Computed values

Calculations on Cs2PbO3 [Cmcm] with MACE-MPA-0 (machine-learned potential) yield a cell volume per atom of 23.5 A^3/atom.
With PET-OMat-S (machine-learned potential), we obtain for Hf3Mo3CN5 [P3m1] a cell volume per atom of 11.0 A^3/atom.
Calculations on CaZn2Cu3 [Cmmm] with PW91 yield a cell volume per atom of 16.2 A^3/atom.
Calculations on In2GaAlSe6 [Cm] with MACE-MPA-0 (machine-learned potential) yield a cell volume per atom of 29.6 A^3/atom.
With rigid-ion Morse (force field), we obtain for GeSi3O8 [P-4] (remark: doubtful) a cell volume per atom of 17.9 A^3/atom.
Calculations on BaTiO3 [Pm] (+1% (001) biaxial strain) with PBEsol yield a cell volume per atom of 12.9 A^3/atom. Experiment gives unstrained BaTiO3 (R3m) a volume of 12.84 Å³/atom (diffraction).
With MACE-MPA-0 (machine-learned potential), we obtain for B6N5P [Cm] (-2.4% (001) biaxial strain) a cell volume per atom of 6.7 A^3/atom.
With PBE, we obtain for Cu7Co [Pmmm] a cell volume per atom of 11.8 A^3/atom.
Calculations on PbCdTe2 [Fd-3m] with PET-MAD-S 1.6 (machine-learned potential) yield a cell volume per atom of 31.4 A^3/atom.
Calculations on InGaAlP3 [P3m1] with RPBE yield a cell volume per atom of 23.2 A^3/atom.
Calculations on K2Ca2AsSb [P4mm] with LDA yield a cell volume per atom of 33.8 A^3/atom.
Calculations on marcasite-type FeP2 [Pnnm] with SevenNet-0 (machine-learned potential) yield a cell volume per atom of 12.7 A^3/atom.
Calculations on Zn4SeS3 [P-43m] with PET-OMat-S (machine-learned potential) yield a cell volume per atom of 21.0 A^3/atom.
Calculations on VNbO4 [P-421m] (-2.4% biaxial strain in the (110) plane) with CHGNet 0.3.0 (machine-learned potential) yield a cell volume per atom of 11.2 A^3/atom.
With rev-vdW-DF2, we obtain for MnNiP2S6 [C2] a cell volume per atom of 19.0 A^3/atom.
With SevenNet-l3i5 (machine-learned potential), we obtain for Pt4CuAl10 [I4/mmm] (uniaxial strain ε = -2.4% along [110]) a cell volume per atom of 17.2 A^3/atom.